In3AlP3As (space group P3m1, #156), biaxial ε∥ = -2.25%, (0001) plane by TASK => theoretical smallest valence-to-conduction band gap at the same k-point 1.663 eV
Al6Te2Se3S (space group P3m1, #156) by HSEsol => theoretical smallest valence-to-conduction band gap at the same k-point 2.198 eV, harmonic mean of the directional hole effective masses 0.322 m₀
PbAg2SnS4 (space group I222, #23), lattice fixed to that of CaAg2SnS4 by r²SCAN => theoretical smallest valence-to-conduction band gap at the same k-point 1.169 eV
Y2SiCrO8 (space group I-4, #82), 4 GPa by revPBE0 => theoretical smallest valence-to-conduction band gap at the same k-point 2.881 eV, median energy of optical transitions 8.641 eV
BaPb2Sc4O9 (space group R-3m, #166) by HSE => theoretical smallest valence-to-conduction band gap at the same k-point 3.443 eV
Al3B4P5As2 (space group Imm2), -1.5% biaxial strain in the (010) plane by HSE => theoretical smallest valence-to-conduction band gap at the same k-point 0.156 eV
C10H6Cl2N2O4 (space group P-1, #2), biaxial ε∥ = +1%, (001) plane by HSE06+D3(BJ) (remark: doubtful: the cell isn't fully relaxed) => theoretical smallest valence-to-conduction band gap at the same k-point 2.466 eV, energy relative to the unstrained structure 0.260 meV/atom, average in-plane stress (σxx + σyy)/2 (tensile > 0) 0.070 GPa
ZnTa2O6 (zinc tantalate) (space group C2, #5), biaxial ε∥ = +2.4%, (001) plane by HSE => theoretical smallest valence-to-conduction band gap at the same k-point 5.498 eV; vs experiment: unstrained ZnTa2O6 (Pbcn): band gap = 4.36 eV
C26H10F4S4 (space group P21/c, #14), 1 GPa by rVV10 => theoretical smallest valence-to-conduction band gap at the same k-point 1.949 eV
TeO2 (space group P-421m) by GW (G0W0 from HSE06) => theoretical smallest valence-to-conduction band gap at the same k-point 5.854 eV; vs experiment: TeO2 (alpha-TeO2 (paratellurite), P41212): smallest direct gap = 3.79 eV (powder, diffuse reflectance spectroscopy)
TiSOCl6 (space group P-1, #2) by HSEsol => theoretical smallest valence-to-conduction band gap at the same k-point 3.695 eV
RbGaAsH (space group P63mc, #186), lattice fixed to that of RbAlAsH by DD-r2SCANH => theoretical smallest valence-to-conduction band gap at the same k-point 1.938 eV
SrPbBi4O8 (space group Cm, #8), lattice fixed to that of BaSrBi4O8 by HSE06+D3 (remark: doubtful: it relaxed to a cell whose proportions differ from the given one's by over 8%) => theoretical smallest valence-to-conduction band gap at the same k-point 3.624 eV
Na3Ba3Sb2Bi (space group P-62m, #189), under +1.2% shear between [11-20] and [0001] by GGA-PBEsol => theoretical smallest valence-to-conduction band gap at the same k-point 0.666 eV
MgHg3Se2Te2 (space group Cmm2) by HSE => theoretical smallest valence-to-conduction band gap at the same k-point 0.642 eV
coesite (SiO2) (space group C2/c), +1.6% biaxial strain in the (010) plane by DSH => theoretical smallest valence-to-conduction band gap at the same k-point 10.15 eV; vs experiment: unstrained SiO2 (P42/mnm): optical gap = 8.75 eV (single crystal, 290 K, optical absorption threshold)
beta-acetonitrile (C2H3N), uniaxially strained by +1.5% along [010] by M06 => theoretical smallest valence-to-conduction band gap at the same k-point 9.204 eV
Cs4Pb4I3Cl9 (space group Pm, #6) by HSE => theoretical smallest valence-to-conduction band gap at the same k-point 3.572 eV, harmonic mean of the directional hole effective masses 1.660 m₀
BaSrYNbO6 (space group I-4) by HSE => theoretical smallest valence-to-conduction band gap at the same k-point 4.827 eV
Pb4Mg2Se5Te (space group P-3m1, #164), biaxial ε∥ = +2.4%, (11-20) plane by HSE => theoretical smallest valence-to-conduction band gap at the same k-point 1.024 eV, harmonic mean of the directional hole effective masses 0.187 m₀, energy relative to the unstrained structure 8.542 meV/atom, average in-plane stress (σxx + σyy)/2 (tensile > 0) 1.964 GPa
BaCaAl4O8 (space group Pm), -2.25% biaxial strain in the (100) plane by EV93 => theoretical smallest valence-to-conduction band gap at the same k-point 5.064 eV
CO2 (space group P42/mnm), at 3 GPa by HSE06+D3 => theoretical smallest valence-to-conduction band gap at the same k-point 9.153 eV
ordered MgS0.5Se0.5 (space group I41/amd, #141) by HSE => theoretical smallest valence-to-conduction band gap at the same k-point 3.194 eV
NaBaHgBi (space group F-43m), +1.5% biaxial strain in the (111) plane, other dimensions held by LMBJ => theoretical smallest valence-to-conduction band gap at the same k-point 1.169 eV